First-principles data

Al₄GaInSb₆ in P3m1, +0.8% (0001) biaxial strain by PET-OMat-S (machine-learned potential) -> elastic strain energy 1.203 meV per atom, direction-averaged in-plane stress σ_ip (positive for tension) 0.760 GPa
Bi₂Sr in Cmcm by r2SCAN -> ρ_calc 8.209 g cm⁻³, mean nearest-neighbour distance 3.326 Å, length of lattice vector a 4.947 Å, b-axis length 18.07 Å, c 4.576 Å, mean distance d_avg of the 12 nearest atoms from the Sr site 3.715 Å
Al₃As₂P in P3m1 by PBE -> computed direct band gap 2.018 eV
CCr₂N₂Zr in I4mm, -3.6% equibiaxial strain in (001), other strain components zero by WC -> electronic DOS in a window of about ±0.2 eV centered on the Fermi energy 0.524 states/eV per atom, spin polarisation near the Fermi level 39.77 %, maximum local spin moment 2.397 μB
Fe₂Ni₃Pt₃ in Pmm2, +2.4% (001) biaxial strain by PBEsol -> length of lattice vector a 3.728 Å, b-axis length 5.416 Å, c 5.141 Å, ρ_calc 13.97 g cm⁻³, mean nearest-neighbour distance 2.483 Å, distance from platinum to the closest atom in its first coordination shell 2.447 Å
Cd₆S₅Se in P3m1 by Stillinger-Weber (force field) (remark: without LO-TO splitting) -> highest-frequency Γ mode without LO–TO splitting 379 cm-1
NaVO2 in R-3m by LDA (remark: not the ground state) -> electronic DOS in a window of about ±0.2 eV centered on the Fermi energy 0.785 states/eV per atom, average v_F 0.926 10⁵ m/s, spin polarisation near the Fermi level 89.80 %, maximum local spin moment 1.978 μB; vs measured: NaVO2 (C2/m): ordered moment = 0.98 μB (powder, for V)
Sc3GaN4 in P4/mmm, on the lattice of Sc3InN4 by PBEsol -> bulk modulus K 158 GPa
CaO₉Pb₂Ta₃ in P4/mmm, +1% (001) biaxial strain by PBEsol -> length of lattice vector a 4.063 Å, c 12.01 Å, ρ_calc 9.557 g cm⁻³, mean nearest-neighbour distance 2.169 Å, distance from oxygen to the closest atom in its first coordination shell 1.964 Å, longest O bond length in the first coordination shell 2.034 Å
Co₃CrNb₂ in P6₃/mmc by PET-OMat-S (machine-learned potential) -> bulk modulus K 201 GPa
WMoSi4 in Cmmm, -1.5% biaxial strain in the (100) plane by LDA -> cell volume per atom 12.8 Å³/atom
VPtSe2Te2 in P3m1, on the lattice of TaPtSe2Te2 by LDA -> computed VBM–CBM gap 0.00 eV
In6Se7 in P21/m by PBE -> length of lattice vector a 9.619 Å, b-axis length 4.143 Å, c 18.07 Å, ρ_calc 5.829 g cm⁻³, mean nearest-neighbour distance 2.755 Å, cell angle beta (conventional cell) 100.8 °; vs measured: a = 9.433 Å (on the paper's own axes)
Al₂La₃O₉Ti in P4/mmm by PBE -> length of lattice vector a 3.865 Å, c 11.60 Å, ρ_calc 6.350 g cm⁻³, mean nearest-neighbour distance 2.070 Å
BaCaHfZrO6 in Pmmm, at 6 GPa by PBE0@PBE -> computed VBM–CBM gap 6.03 eV
As₅Ga₃In₃Sb in Cm, under uniaxial strain of +1.5% in the [010] direction by PBE -> length of lattice vector a 14.11 Å, b-axis length 4.331 Å, c 12.04 Å, ρ_calc 5.226 g cm⁻³, mean nearest-neighbour distance 2.577 Å, distance from antimony to the closest atom in its first coordination shell 2.670 Å
B1 caesium iodide, +3% (001) biaxial strain by r2SCAN -> reciprocal of the direction-averaged inverse hole effective mass 1.464 m0, elastic strain energy 7.117 meV per atom, direction-averaged in-plane stress σ_ip (positive for tension) 0.616 GPa
LuF3 in P-3c1, +3.6% uniaxial strain along [0001], other dimensions held by PBEsol -> mean nearest-neighbour distance 2.228 Å, distance from lutetium to the closest atom in its first coordination shell 2.191 Å, longest Lu bond length in the first coordination shell 2.392 Å
In3B5N8 in Pmm2 by rev-vdW-DF2 -> electron effective mass m* 0.25 m0
SSeW in P3m1 by optB88-vdW -> computed VBM–CBM gap 0.75 eV; vs measured: SSeW (P3m1): optical gap = 1.9 eV (film, 1 layer, 0 K, photoluminescence)
K2NiF4-type calcium orthosilicate in I4/mmm, -1% (110) biaxial strain by r2SCAN -> cell volume per atom 10.5 Å³/atom; vs measured: unstrained Ca2SiO4 (P21/c): volume = 14.02 Å³/atom (298 K, diffraction)
Fe₂Ge₂RhY in Cmmm by PBE -> cell volume per atom 15.7 Å³/atom
BGaP₂ in P-4m2 by PBEsol+D3(BJ) (remark: doubtful: the gap is so narrow that the bands may be crossed or inverted) -> computed VBM–CBM gap 0.09 eV
ordered Cd₀.₆Zn₀.₄S₀.₆Se₀.₄ in Cm by Stillinger-Weber (force field) -> Voigt–Reuss–Hill shear modulus 35.45 GPa, Young's modulus (Voigt–Reuss–Hill average) 90.62 GPa, ν_H 0.278, aggregate compressional wave velocity V_P 4.790 km s⁻¹, transverse elastic wave velocity in the polycrystal 2.655 km s⁻¹, Debye temperature (elastic) 305.9 K